[DFT-r2SCAN] Cr4ZnB4 (space group Immm): atomic volume = 9.1 Å³ per atom
[DFT-r2SCAN] MgBeS4 (space group P21/c): atomic volume = 16.5 Å³ per atom
[r²SCAN+rVV10] TlCdCl3 (space group Pnma): atomic volume = 25.7 Å³ per atom [experiment: volume = 26.44 Å³/atom (diffraction)]
[DFT-HSE06] CsYZnTe3 (space group Cmcm): atomic volume = 37.2 Å³ per atom [experiment: volume = 35.46 Å³/atom (153 K, diffraction)]
[DFT-r2SCAN] ScFeC2 (space group P4/nmm): atomic volume = 10.4 Å³ per atom
[DFT-r2SCAN] BaSn5 (space group P6/mmm): atomic volume = 30.4 Å³ per atom
[r²SCAN+rVV10] CsNa2PS4 (space group Pmn21): atomic volume = 25.7 Å³ per atom
[DFT-r2SCAN] SnF2 (space group P42/mnm): atomic volume = 19.0 Å³ per atom [experiment: SnF2 (P212121): volume = 18.11 Å³/atom (diffraction)]
[r²SCAN+rVV10] CdSc2Se4 (space group Fd-3m): atomic volume = 25.3 Å³ per atom
[DFT-r2SCAN] Zr5Sn (space group Cmmm): atomic volume = 22.7 Å³ per atom
[DFT-PBEsol] RbKWO4 (space group C2/m): atomic volume = 19.2 Å³ per atom
[vdW-DF-cx] ReO2F (space group Imma): atomic volume = 14.1 Å³ per atom